{"compound": "SrZn2Sb2", "space_group": "P-3m1", "system": "gap: HSE06, wavelength: 365, period: 100, width: 30, height: 200", "method": "r²SCAN, with independent particles", "film refractive index at 365 nm": 3.46, "k_film(365 nm)": 2.96}
{"compound": "tetragonal TiGaAl2", "space_group": "P4/mmm, no. 123", "method": "DFT (r2SCAN)", "formation enthalpy [eV per atom]": -0.39}
{"compound": "monazite-type BiPO4", "space_group": "P21/c", "method": "r²SCAN+rVV10", "volume [Å3/atom]": 12.2, "lab value": "BiPO4 (P21/m): volume = 13.44 Å³/atom (diffraction)"}
{"compound": "rhombohedral ordered ZnTe0.25Se0.75", "space_group": "R3m, no. 160", "method": "DFT (r2SCAN)", "clamped-ion permittivity ε∞ computed with the r2SCAN functional": 6.83}